We ran r2SCAN on S4SiZn2 (I-4) (temperature: 300) and found that its lattice thermal conductivity κL in the c direction at room temperature from the phonon BTE with the r2SCAN functional is 10.58 W/m·K.

We ran r2SCAN+rVV10 on AlCuS4Sn (P4122) (temperature: 300) and found that its lattice thermal conductivity κL in the c direction at room temperature from the phonon BTE with the r2SCAN functional is 6.69 W/m·K.

We ran r2SCAN on GaO3Sc (C2/m) (temperature: 300) and found that its lattice thermal conductivity κL in the c direction at room temperature from the phonon BTE with the r2SCAN functional is 18.27 W/m·K.

When Ge3Mg2O8 (C2/m) (temperature: 300) is calculated with r2SCAN, the lattice thermal conductivity κL in the c direction at room temperature from the phonon BTE with the r2SCAN functional is 19.70 W/m·K.

When ClInS (Pmmn) (temperature: 300) is calculated with r2SCAN+rVV10, the lattice thermal conductivity κL in the c direction at room temperature from the phonon BTE with the r2SCAN functional is 1.11 W/m·K.

When Ba4O9Ta2 (P321) (temperature: 300) is calculated with r2SCAN, the lattice thermal conductivity κL in the c direction at room temperature from the phonon BTE with the r2SCAN functional is 1.49 W/m·K.

When Al2GeMgN4 (Pmn21) (temperature: 300) is calculated with r2SCAN, the lattice thermal conductivity κL in the c direction at room temperature from the phonon BTE with the r2SCAN functional is 91.90 W/m·K.

We ran r2SCAN on O6PbTi2 (P-31m) (temperature: 300) and found that its lattice thermal conductivity κL in the c direction at room temperature from the phonon BTE with the r2SCAN functional is 6.55 W/m·K.

We ran r2SCAN on ZnTaO3 (P-31m) (temperature: 300) and found that its lattice thermal conductivity κL in the c direction at room temperature from the phonon BTE with the r2SCAN functional is 0.89 W/m·K and its r2SCAN isotope effect P = (κ_pure − κ_nat)/κ_nat on the lattice thermal conductivity at room temperature is 0.16 %.

When CaY2Te4 (Pnma) (temperature: 300) is calculated with r2SCAN, the lattice thermal conductivity κL in the c direction at room temperature from the phonon BTE with the r2SCAN functional is 1.20 W/m·K.

We ran r2SCAN+rVV10 on MgCd3Se4 (I-42m) (temperature: 300) and found that its lattice thermal conductivity κL in the c direction at room temperature from the phonon BTE with the r2SCAN functional is 4.28 W/m·K.

We ran r2SCAN on Cu2MgS2Se2Si (C2) and found that its lattice thermal conductivity κL in the c direction at room temperature from the phonon BTE with the r2SCAN functional is 4.81 W/m·K.

We ran r2SCAN+rVV10 on HgMg2Se5Zn2 (C2) (temperature: 300) and found that its lattice thermal conductivity κL in the c direction at room temperature from the phonon BTE with the r2SCAN functional is 2.27 W/m·K.

When GeInTe3 (P-31m) is calculated with r2SCAN+rVV10, the lattice thermal conductivity κL in the c direction at room temperature from the phonon BTE with the r2SCAN functional is 0.76 W/m·K, the phonon mean free path at which the normalized cumulative κL reaches 0.5 (BTE with r2SCAN, T = 300 K) is 35.7 nm, the 4-phonon to total scattering rate ratio for heat-carrying modes (phonon BTE, r2SCAN, 300 K) is 7.7 % and the highest directional κL at room temperature (r2SCAN+vdW) is 2.3 W/m·K. In experiments on GeInTe3 (R-3), the thermal conductivity is 0.75 W/(m K) (polycrystal, 95% dense, 295 K, laser flash).

We ran r2SCAN on Ba2ZnWO6 (Fm-3m) (temperature: 300) and found that its lattice thermal conductivity κL in the c direction at room temperature from the phonon BTE with the r2SCAN functional is 4.70 W/m·K.

When In2Mg3S6 (C2/m) (temperature: 300, grain: 20) is calculated with r2SCAN, the lattice thermal conductivity κL in the c direction at room temperature from the phonon BTE with the r2SCAN functional is 2.11 W/m·K.

We ran r2SCAN on CdSSe4Zn4 (I-4) (temperature: 300) and found that its lattice thermal conductivity κL in the c direction at room temperature from the phonon BTE with the r2SCAN functional is 7.53 W/m·K.

When ordered SnSe0.5S0.5 (P21/c) (temperature: 300) is calculated with r2SCAN+rVV10, the lattice thermal conductivity κL in the c direction at room temperature from the phonon BTE with the r2SCAN functional is 1.09 W/m·K.

We ran r2SCAN on InNb3O9 (Cc) (temperature: 300) and found that its lattice thermal conductivity κL in the c direction at room temperature from the phonon BTE with the r2SCAN functional is 4.64 W/m·K.

When CuIn3Se5 (C2221) (temperature: 300) is calculated with r2SCAN, the lattice thermal conductivity κL in the c direction at room temperature from the phonon BTE with the r2SCAN functional is 3.65 W/m·K.

We ran r2SCAN+rVV10 on K2PtS2 (Immm) (temperature: 300) and found that its lattice thermal conductivity κL in the c direction at room temperature from the phonon BTE with the r2SCAN functional is 2.19 W/m·K.

We ran r2SCAN on Lu2UO6 (P321) (temperature: 300) and found that its lattice thermal conductivity κL in the c direction at room temperature from the phonon BTE with the r2SCAN functional is 4.32 W/m·K.

We ran r2SCAN on Hg2MgTe3 (Imm2) (temperature: 300) and found that its lattice thermal conductivity κL in the c direction at room temperature from the phonon BTE with the r2SCAN functional is 0.80 W/m·K.

We ran r2SCAN+rVV10 on CdIn2P4Sn (I-42m) (temperature: 300) and found that its lattice thermal conductivity κL in the c direction at room temperature from the phonon BTE with the r2SCAN functional is 25.98 W/m·K.